| compound | symmetry | system | functional | remark | result | measured |
|---|---|---|---|---|---|---|
| C$_{16}$H$_4$Cl$_4$N$_4$ | #2 | P = 1.5 GPa | HSE06+D3 | - | longest Cl–neighbour distance in the first coordination sphere 1.700 angstrom; relative change in volume ΔV/V$_0$ -10.05 % | - |
| cubic PbCsCl$_3$ | - | -1% equibiaxial strain in (001) | vdW-DF-C09 | - | mean atomic volume 34.8 Å^3/atom | unstrained PbCsCl3 (Pm-3m): volume = 35.22 Å³/atom (diffraction) |
| Zr$_3$Te$_2$ | #139 | +1.5% equibiaxial strain in (001) | r2SCAN+D3(BJ) | - | a 3.803 angstrom; unit-cell parameter c 17.90 angstrom; theoretical density 6.785 g/cm^3; average nearest-neighbor distance ⟨d$_{NN}$⟩ 2.964 angstrom; minimum first-shell distance around Te 2.956 angstrom; longest Te–neighbour distance in the first coordination sphere 2.995 angstrom | - |
| C6H17BiN2O5 | P-1 | - | rVV10 | - | heat of formation -0.39 eV atom⁻¹ | - |
| γ-AlTi | #123 | shear strain of +4.5% between the [110] and [001] directions | HSE03 | - | DOS within ~0.2 eV of E$_F$ 0.614 states/eV per atom; average v$_F$ 4.977 10⁵ m/s; ΔE vs. the undeformed cell 12.91 meV atom⁻¹; shear stress σ$_s$ 5.688 GPa | - |
| ReCoS$_4$ | #65 | - | AM05 | - | DOS within ~0.2 eV of E$_F$ 0.904 states/eV per atom | - |
| HfCa$_2$GeO$_6$ | #87 | - | MACE-MPA-0 (machine-learned potential) | without LO-TO splitting | highest Γ-point phonon frequency 787 cm⁻¹ | - |
| C$_4$Cl$_6$ | #12 | - | DFT-LDA | - | harmonic average of the effective mass of holes over crystal directions 2.080 m_0 | - |
| Al$_5$Ni$_2$Co$_2$Rh | #123 | - | HSE | - | mean atomic volume 11.8 Å^3/atom | - |
| Mg$_6$SeS$_2$Te$_3$ | #157 | +0.5% equibiaxial strain in (0001) | GGA-PBEsol | - | electron band mass 0.22 m_0 | - |
| Ca$_3$AsClBr$_2$ | #123 | - | HSE | - | mean atomic volume 29.2 Å^3/atom | - |
| Al$_2$Fe$_9$Ge | #164 | - | r²SCAN | - | incompressibility 161 GPa | - |
| Hf3NbO8 | Cmmm | +1% uniaxial strain along [001] | PBEsol+DMFT | - | largest persistent d-electron local moment in the paramagnet 0.935 μ_B; maximum instantaneous local moment of a d shell 1.479 μ_B | - |
| Cu$_4$Co$_8$Nb$_3$Hf | #221 | - | SevenNet-l3i5 (machine-learned potential) | - | modulus of rigidity (Hill average) 50.53 GPa; aggregate Young's modulus Y (VRH) 140.5 GPa; elastic modulus C$_{11}$ 237.9 GPa; elastic modulus C$_{12}$ 201.2 GPa; elastic modulus C$_{44}$ 96.66 GPa; isotropic Poisson ratio (VRH) 0.390 | - |
| SnHfCd$_2$Cu$_4$S$_8$ | #38 | uniaxial strain ε = -1.6% along [100] | HSE | - | longest Hf–neighbour distance in the first coordination sphere 2.398 angstrom; ⟨ε$_⊥$⟩ 0.556 % | - |
| V7InN2 | P4/mmm | - | HSE | doubtful: it includes the strain energy of another functional's geometry | heat of formation -0.57 eV atom⁻¹ | - |
| Y3C | R-3m | - | GGA-PBEsol | - | heat of formation -0.19 eV atom⁻¹ | - |
| C10H2CuF12O4 | P-1 | - | HSE06+D3(BJ) | - | theoretical band gap 3.80 eV | - |
| AlBPSb | #6 | -1% equibiaxial strain in (001) | r²SCAN | - | mean atomic volume 19.0 Å^3/atom | - |
| B1 ScSe | - | -1.5% equibiaxial strain in (111) | rSCAN | - | mean atomic volume 20.1 Å^3/atom | unstrained ScSe (Fm-3m): volume = 20.09 Å³/atom (diffraction) |
| HgN$_4$H$_8$Cl$_2$ | #12 | - | GGA-PBEsol | - | heat of formation -0.35 eV atom⁻¹ | - |
| Co$_5$TiAs | #123 | - | PET-OMat-S (machine-learned potential) | - | lowest zone-centre optic mode frequency (negative when imaginary) 120.1 cm⁻¹ | - |
| Al$_7$Cu$_4$Co | #35 | - | r²SCAN | - | a 4.644 angstrom; b-axis length 8.347 angstrom; unit-cell parameter c 8.520 angstrom; theoretical density 5.048 g/cm^3; average nearest-neighbor distance ⟨d$_{NN}$⟩ 2.404 angstrom | - |
| Mn$_3$Si$_4$ | #139 | treated as non-magnetic | DFT-LDA | doubtful: it includes the strain energy of another functional's geometry | energy relative to the FM-initialized state -0.41 meV per Mn atom | - |